Simulation summary

According to HSE06, double perovskite Sr₂AlTaO₆ in Fm-3m has a length of lattice vector c of 7.785 Å, a density of 6.746 g cm⁻³ and an average nearest-neighbour interatomic distance of 2.089 Å.
At the r2SCAN level, Hf₅Sb₄ in I4/m (remark: doubtful) shows a length of lattice vector c of 3.803 Å.
At the r2SCAN level, alpha-WB in I4₁/amd (+3% [100] uniaxial strain) shows a length of lattice vector c of 16.76 Å, a density of 15.39 g cm⁻³, an average nearest-neighbour interatomic distance of 2.117 Å, a shortest center-to-vertex distance in the W coordination polyhedron of 2.328 Å, a largest W–ligand distance in the first coordination shell of 2.461 Å and a ⟨ε⊥⟩ of -0.837 %. Measurements on unstrained WB (I41/amd) find a density of 15.2 g/cm³ (298 K). Measurements on unstrained WB (α-MoB type, tetragonal, I41/amd) find a = 3.115, c = 16.92 Å.
At the HSE06 level, KBa₂O₆I in R-3 (-0.8% [11-20] uniaxial strain) (remark: doubtful: the cells may differ in a second way, such as a distortion that only some of them made, so their differences needn't come from the stated change) shows a length of lattice vector c of 14.63 Å, a shortest center-to-vertex distance in the Ba coordination polyhedron of 2.695 Å, a largest Ba–ligand distance in the first coordination shell of 3.373 Å and a ⟨ε⊥⟩ of 0.438 %.
According to r2SCAN, ZrSnSe₂S₂ in P-4 (biaxially strained by +0.8% in the (110) plane) has a length of lattice vector c of 10.73 Å, a density of 3.783 g cm⁻³, an average nearest-neighbour interatomic distance of 2.467 Å, a shortest center-to-vertex distance in the S coordination polyhedron of 2.407 Å, a largest S–ligand distance in the first coordination shell of 2.425 Å and a (110) out-of-plane strain of -0.748 %.
At the HSE06 level, P₃Cl₁₄Br in I4/m (-2% [110] uniaxial strain) shows a length of lattice vector c of 12.71 Å, a density of 2.171 g cm⁻³, an average nearest-neighbour interatomic distance of 2.108 Å, a shortest center-to-vertex distance in the P coordination polyhedron of 1.943 Å and a largest P–ligand distance in the first coordination shell of 2.143 Å.
According to r2SCAN, BeHg4Se5 in I-4 (-0.8% biaxial strain in the (100) plane) has a length of lattice vector c of 5.946 Å, a density of 7.595 g cm⁻³, an average nearest-neighbour interatomic distance of 2.455 Å, a shortest center-to-vertex distance in the Be coordination polyhedron of 2.249 Å, a largest Be–ligand distance in the first coordination shell of 2.253 Å and a (100) out-of-plane strain of 1.017 %.
At the r2SCAN level, Cu3Ag3In2 in R-3m (+3% biaxial strain in the (10-10) plane) shows a length of lattice vector c of 14.14 Å, a density of 9.340 g cm⁻³, an average nearest-neighbour interatomic distance of 2.805 Å, a shortest center-to-vertex distance in the Cu coordination polyhedron of 2.805 Å and a largest Cu–ligand distance in the first coordination shell of 2.956 Å.
At the r2SCAN level, Al₃NbMo₄ in P4/mmm (biaxially strained by -0.5% in the (100) plane) shows a length of lattice vector c of 5.727 Å, a density of 7.409 g cm⁻³, an average nearest-neighbour interatomic distance of 2.627 Å, a shortest center-to-vertex distance in the Al coordination polyhedron of 2.646 Å, a largest Al–ligand distance in the first coordination shell of 2.863 Å and a (100) out-of-plane strain of 0.249 %.
At the r2SCAN level, Ti₂Nb₂B₃ in R-3m (remark: doubtful: two programs disagree under PBEsol) shows a length of lattice vector c of 30.01 Å.
According to r2SCAN, Pd₃Zn₂In in P4/mmm (-2.4% [100] uniaxial strain) has a length of lattice vector c of 9.893 Å, a density of 10.32 g cm⁻³, an average nearest-neighbour interatomic distance of 2.672 Å, a shortest center-to-vertex distance in the Pd coordination polyhedron of 2.636 Å, a largest Pd–ligand distance in the first coordination shell of 3.102 Å and a ⟨ε⊥⟩ of 1.178 %.
At the PBEsol level, NaCdF₃ in R3c (remark: doubtful) shows a length of lattice vector c of 15.03 Å.
At the PBEsol level, Fe₂Mo in P6₃/mmc (biaxially strained by -0.75% in the (11-20) plane) shows a length of lattice vector c of 7.577 Å, a density of 9.901 g cm⁻³, an average nearest-neighbour interatomic distance of 2.399 Å, a shortest center-to-vertex distance in the Fe coordination polyhedron of 2.238 Å, a largest Fe–ligand distance in the first coordination shell of 2.375 Å and a (11-20) out-of-plane strain of 0.557 %. Experimentally, unstrained Fe2Mo (P63/mmc) has a = 4.73, c = 7.76 Å (powder).
According to HSE06, LiZn₂GaS₄ in I-42m (biaxially strained by -1.6% in the (100) plane) has a length of lattice vector c of 10.44 Å, a density of 3.553 g cm⁻³, an average nearest-neighbour interatomic distance of 2.306 Å, a shortest center-to-vertex distance in the S coordination polyhedron of 2.275 Å, a largest S–ligand distance in the first coordination shell of 2.387 Å and a (100) out-of-plane strain of 1.736 %.
According to r2SCAN, HfTi₄MoSi₄ in P4/m (+1.2% [110] uniaxial strain) has a length of lattice vector c of 3.398 Å, a density of 6.223 g cm⁻³, an average nearest-neighbour interatomic distance of 2.512 Å, a shortest center-to-vertex distance in the Ti coordination polyhedron of 2.557 Å, a largest Ti–ligand distance in the first coordination shell of 2.701 Å and a ⟨ε⊥⟩ of -0.339 %.
At the r2SCAN level, Ir₂Al₃ in I4/mmm (remark: doubtful: two programs disagree under PBEsol) shows a length of lattice vector c of 13.92 Å.
According to HSE06, K6AsBi in P-6m2 (+0.5% biaxial strain in the (10-10) plane) has a length of lattice vector c of 10.70 Å, a density of 2.566 g cm⁻³, an average nearest-neighbour interatomic distance of 3.459 Å, a shortest center-to-vertex distance in the Bi coordination polyhedron of 3.468 Å, a largest Bi–ligand distance in the first coordination shell of 3.975 Å and a (10-10) out-of-plane strain of -0.340 %.
According to PBEsol, Mn₂Au₃ in I4/mmm (remark: doubtful) has a length of lattice vector c of 14.48 Å.
At the PBEsol level, Mo₂TiN in P6₃/mmc (remark: doubtful) shows a length of lattice vector c of 13.80 Å.
According to HSE06, zircon-type YVO₄ (biaxially strained by -2% in the (100) plane) has a length of lattice vector c of 6.144 Å, a density of 4.383 g cm⁻³, an average nearest-neighbour interatomic distance of 1.783 Å, a shortest center-to-vertex distance in the V coordination polyhedron of 1.688 Å, a largest V–ligand distance in the first coordination shell of 1.692 Å and a (100) out-of-plane strain of 1.124 %. Experimentally, unstrained YVO4 (I41/amd) has a = 7.118, c = 6.289 Å (diffraction) and a density of 4.22 g/cm³ (298 K).
At the r2SCAN level, Ba₃CaSn₂O₉ in P-3m1 (biaxially strained by -2% in the (10-10) plane) shows a length of lattice vector c of 7.273 Å, a density of 6.166 g cm⁻³, an average nearest-neighbour interatomic distance of 2.225 Å, a shortest center-to-vertex distance in the Ba coordination polyhedron of 2.919 Å, a largest Ba–ligand distance in the first coordination shell of 3.070 Å and a (10-10) out-of-plane strain of 2.028 %.
At the r2SCAN level, VTaSiC₃ in P3m1 (-0.5% [1-100] uniaxial strain) shows a length of lattice vector c of 8.165 Å, a density of 6.856 g cm⁻³, an average nearest-neighbour interatomic distance of 1.943 Å, a shortest center-to-vertex distance in the Si coordination polyhedron of 1.916 Å, a largest Si–ligand distance in the first coordination shell of 1.926 Å and a ⟨ε⊥⟩ of 0.128 %.
At the r2SCAN level, ordered Sc₀.₅Ga₀.₂₅Al₀.₂₅N in I-4 (-1.5% [110] uniaxial strain) shows a length of lattice vector c of 9.254 Å, a density of 4.019 g cm⁻³, an average nearest-neighbour interatomic distance of 1.959 Å, a shortest center-to-vertex distance in the Ga coordination polyhedron of 1.972 Å, a largest Ga–ligand distance in the first coordination shell of 1.974 Å and a ⟨ε⊥⟩ of 0.557 %.
At the HSE06 level, AuCoO2 in P63/mmc (-2.25% uniaxial strain along [0001]) (remark: doubtful: two programs disagree under PBEsol) shows a length of lattice vector c of 11.79 Å, a shortest center-to-vertex distance in the Au coordination polyhedron of 2.040 Å and a largest Au–ligand distance in the first coordination shell of 2.040 Å.
At the HSE06 level, scheelite SrWO₄ (+1.5% [110] uniaxial strain) shows a length of lattice vector c of 11.96 Å, a density of 6.193 g cm⁻³, an average nearest-neighbour interatomic distance of 1.919 Å, a shortest center-to-vertex distance in the O coordination polyhedron of 1.784 Å, a largest O–ligand distance in the first coordination shell of 1.787 Å and a ⟨ε⊥⟩ of -0.442 %. In the lab, unstrained SrWO4 (scheelite type, I41/a) shows a = 5.4, c = 11.91 Å. In the lab, unstrained SrWO4 (scheelite, I41/a) shows a density of 6.354 g/cm³.
According to HSE06, CsHI₂ in I4/mcm (-1.5% [100] uniaxial strain) has a length of lattice vector c of 9.975 Å, a density of 3.665 g cm⁻³, an average nearest-neighbour interatomic distance of 2.431 Å, a shortest center-to-vertex distance in the I coordination polyhedron of 1.908 Å, a largest I–ligand distance in the first coordination shell of 1.908 Å and a ⟨ε⊥⟩ of 0.538 %.
According to PBEsol, NdMgPO in R-3m (biaxially strained by +1.6% in the (11-20) plane) has a length of lattice vector c of 31.40 Å, a density of 4.805 g cm⁻³, an average nearest-neighbour interatomic distance of 2.394 Å, a shortest center-to-vertex distance in the Mg coordination polyhedron of 2.481 Å, a largest Mg–ligand distance in the first coordination shell of 3.016 Å and a (11-20) out-of-plane strain of -1.267 %.
According to r2SCAN, Fe₄CoNi₁₅ in P4/mmm (under an applied pressure of 12 GPa) (remark: doubtful) has a length of lattice vector c of 17.28 Å and a shortest center-to-vertex distance in the Ni coordination polyhedron of 2.437 Å.
According to HSE06, La₂CdPtO₆ in R-3 (-1.2% [1-100] uniaxial strain) has a length of lattice vector c of 13.65 Å, a density of 8.259 g cm⁻³, an average nearest-neighbour interatomic distance of 2.101 Å, a shortest center-to-vertex distance in the La coordination polyhedron of 2.345 Å, a largest La–ligand distance in the first coordination shell of 2.664 Å and a ⟨ε⊥⟩ of 0.454 %.
According to r2SCAN+D3(BJ), Ti4Ta4TeSe3 in I4mm (remark: doubtful: two programs disagree under rVV10) has a length of lattice vector c of 20.11 Å.
At the HSE06 level, Ba₃SrTa₂O₉ in P-3m1 (remark: doubtful: two programs disagree under PBEsol) shows a length of lattice vector c of 7.642 Å. In experiments on it, a = 5.95, c = 7.47 Å (powder).
According to r2SCAN, stannite Cu₂HgSnTe₄ (biaxially strained by -1.5% in the (100) plane) has a length of lattice vector c of 12.18 Å, a density of 6.637 g cm⁻³, an average nearest-neighbour interatomic distance of 2.633 Å, a shortest center-to-vertex distance in the Cu coordination polyhedron of 2.571 Å, a largest Cu–ligand distance in the first coordination shell of 2.575 Å and a (100) out-of-plane strain of 1.823 %. Measurements on unstrained Cu2HgSnTe4 (tetragonal, I-42m) find c = 12.263 Å and a density of 6.7539 g/cm³ (calculated from lattice parameters, X-ray diffraction).